Computed values

| Formula | Space group | System | Method | Remark | Formation enthalpy [eV/atom] | experiment |
|---|---|---|---|---|---|---|
| CsKAg2O2 | Immm | - | MACE-MPA-0 (machine-learned potential) | - | -0.87 | - |
| Mo₃S₄Te₂ | Cm, #8 | two-dimensional (2D) nanosheet, 1 monolayer | MACE-MPA-0+D3(BJ) (machine-learned potential) | - | -0.61 | - |
| SnSSe | C2/m | - | PET-MAD-S 1.6+D3(BJ) (machine-learned potential) | - | -0.52 | - |
| GeTiO3 | R-3 | - | MACE-MPA-0 (machine-learned potential) | doubtful: it includes the strain energy of another functional's geometry | -2.42 | - |
| TaHfTe₄ | P2/m, #10 | two-dimensional (2D) nanosheet, 1 monolayer | r²SCAN+rVV10 | - | -0.56 | - |
| Hg₂K | Imma, #74 | - | r²SCAN | - | -0.30 | formation enthalpy = -20 kcal/mol (298 K) |
| ordered RuGe₀.₅Si₀.₅ | P4/mmm, #123 | - | GGA-PBEsol | - | -0.50 | - |
| ordered MgSi₀.₅Ge₀.₅O₃ | R3, #146 | - | RPBE+D3 | doubtful: it includes the strain energy of another functional's geometry | -2.29 | - |
| PbMgLi₂ | P6₃/mmc, #194 | - | r²SCAN+D3(BJ) | doubtful: it includes the strain energy of another functional's geometry | -0.33 | - |
| Ta₈B₃C | P422, #89 | - | GGA-PBEsol | - | -0.47 | - |
| Sb4Se3SI4 | Pm | - | PBE+D3 | - | -0.47 | - |
| MgCdZn2Sn2O8 | C2/m | - | SevenNet-l3i5 (machine-learned potential) | - | -1.55 | - |
| Al₂GaScO₆ | R3, #146 | - | GGA-PBE | - | -2.74 | - |
| ZrHf₂S₄Se₂ | C2/m, #12 | - | revTPSS | doubtful: it includes the strain energy of another functional's geometry | -1.52 | - |
| RbO3Br | R3m | - | GGA-PBEsol | - | -0.75 | formation enthalpy = -367 kJ/mol (at 298 K, from a table of recommended values) |
| MoVN₂ | P3̄m1, #164 | - | r²SCAN+rVV10 | doubtful: it includes the strain energy of another functional's geometry | -0.99 | - |
| Sc₅YN₆ | C2/m, #12 | - | GGA-PBEsol | doubtful: it includes the strain energy of another functional's geometry | -2.02 | - |
| Sb2STe2 | C2/m | - | PBE+D3(BJ) | doubtful: it relaxed to a cell whose proportions differ from the given one's by over 8% | -0.18 | - |
| LaNi2SnSi | I4mm | - | r²SCAN | - | -0.64 | - |
| LaYCl6 | P-6 | - | GGA-PBE | doubtful: it includes the strain energy of another functional's geometry | -2.35 | - |
| CoB₄ | Pnnm, #58 | - | GGA-PBE | doubtful: it includes the strain energy of another functional's geometry | -0.07 | - |
| Ni₂Fe₃ | Immm, #71 | - | GGA-PBEsol | - | 0.02 | - |
| SnCuO₂ | P4mm, #99 | two-dimensional (2D) nanosheet, 1 monolayer | MACE-MPA-0 (machine-learned potential) | doubtful: it includes the strain energy of another functional's geometry | -0.96 | - |
| ReMo₃S₈ | Pmm2, #25 | - | PBE+D3(BJ) | - | -0.87 | - |
| TaTiSi₄ | F222, #22 | - | GGA-PBEsol | - | -0.63 | - |
| NaBO2 | P21/c | - | GGA-PBEsol | - | -2.28 | NaBO2 (R-3c): formation enthalpy = -977 kJ/mol (298 K) |
| WTa₂S₆ | Cm, #8 | - | LDA | doubtful: it includes the strain energy of another functional's geometry | -1.16 | - |
| BaS₂ | Cmmm, #65 | - | PBEsol+D3 | doubtful: it includes the strain energy of another functional's geometry | -1.48 | - |
| BiNa | P4/mmm, #123 | - | AM05 | - | -0.32 | formation enthalpy = -15.6 kcal/mol (298 K) |
| Al₃In₃P₃SbAs₂ | P31m, #157 | - | GGA-PBE | - | -0.29 | - |
| BiTeI | P3m1 | sheet, 1 layer | r²SCAN+D3(BJ) | - | -0.45 | - |
| Hf2ZrCN2 | Imm2 | - | GGA-PBEsol | - | -1.70 | - |